Calculated properties

Q: What does TPSS give for PtTa<sub>3</sub> (#223) (remark: doubtful: it includes the strain energy of another functional's geometry)?
A: The heat of formation is -0.39 eV atom⁻¹.

Task: estimate the PET-OMat-S (machine-learned potential) result for AgCo<sub>2</sub>Rh<sub>2</sub>Ru (#6) (2 + 2 superlattice).
Answer: B<sub>0</sub> 157 GPa

In the lab, SiS2 (I-42d) shows a volume of 21.34 Å³/atom (diffraction).
Task: estimate the HSE06+D3 result for CdI2-type SiS2 (P-3m1).
Answer: cell volume per atom 18.3 Å^3/atom

Task: estimate the GLLB-SC result for CdPb<sub>2</sub>S<sub>3</sub> (#71).
Answer: calculated electronic band gap 1.23 eV

Q: What does HSE06 give for B<sub>3</sub>C<sub>2</sub>Er<sub>2</sub> (#65)?
A: The N(E) within ~0.4 eV of E<sub>F</sub> is 0.228 states/eV per atom, the spin polarization near the Fermi level is 3.03 % and the largest on-site spin moment is 3.013 μB.

Task: estimate the TPSS result for Cr<sub>5</sub>Ge (#65) (remark: doubtful: it includes the strain energy of another functional's geometry).
Answer: heat of formation -0.04 eV atom⁻¹

Q: What does PBEsol give for NiSi<sub>4</sub>Ta<sub>2</sub>Zr (#6)?
A: The N(E) within ~0.4 eV of E<sub>F</sub> is 0.371 states/eV per atom.

Q: What does PET-MAD-S 1.6 (machine-learned potential) give for Cu<sub>4</sub>GeS<sub>3</sub>Se<sub>3</sub>Ti (#8) (1 + 1 superlattice)?
A: The Hill shear modulus is 23.21 GPa, the isotropic Young's modulus in the Voigt–Reuss–Hill (VRH) scheme is 62.72 GPa, the largest normal-mode wavenumber at the simulation cell's Brillouin-zone center is 418.0 cm-1, the Poisson's ratio (Hill) is 0.351, the longitudinal wave speed c<sub>L</sub> in a polycrystal is 4.532 km s⁻¹ and the transverse sound velocity v<sub>t</sub> of the polycrystalline aggregate is 2.170 km s⁻¹.

Task: estimate the PET-MAD-S 1.6 (machine-learned potential) result for Au<sub>2</sub>CuLa (#63).
Answer: heat of formation -0.52 eV atom⁻¹

Q: What does GFN1-xTB (tight binding) give for titanium monosulphide (TiS) (#187)?
A: The N(E) within ~0.4 eV of E<sub>F</sub> is 2.779 states/eV per atom.

Q: What does DD-RSH-CAM give for AgLaO<sub>2</sub> (#13)?
A: The calculated electronic band gap is 3.82 eV.

Q: What does RPA@r2SCAN give for MnNb<sub>2</sub>Zr (#123)?
A: The heat of formation is 0.04 eV atom⁻¹.

Task: estimate the r2SCAN+rVV10 result for a sheet of Mn2SSe2 (two layers, parallel, Se over Se).
Answer: work function 5.68 eV

Task: estimate the HSE06 result for Ti2Ta2Ru2Co3Ni3 (R3m) (1 + 1 superlattice).
Answer: heat of formation 0.00 eV atom⁻¹

Task: estimate the LAK result for Ca<sub>2</sub>Cu<sub>2</sub>LaScSe<sub>6</sub> (#2) (2 + 2 superlattice) (remark: doubtful: it includes the strain energy of another functional's geometry).
Answer: heat of formation -1.59 eV atom⁻¹

Q: What does r2SCAN give for Ca4AgAuO6 (C2/m) (1 + 1 superlattice)?
A: The Ag–neighbour distance averaged over the 4 closest atoms is 2.250 Å and the Au–neighbour distance averaged over the 4 closest atoms is 2.208 Å.